1. β-KBH4: optB86b-vdW cell volume per atom 11.8 Å³ per atom [measured: volume 12.01 Å³/atom (diffraction)]
2. Cr5B3 [I4/mcm]: DFT-HSE06 net spin moment 0.80 μ_B/atom
3. rock salt CaSe: BLYP lattice parameter a 6.040 Å [measured: a = 5.912 Å (NaCl type)]
4. RbBO2 [#167]: MS2 formation enthalpy -2.31 eV atom⁻¹ [measured: formation enthalpy -971 kJ/mol (298 K)]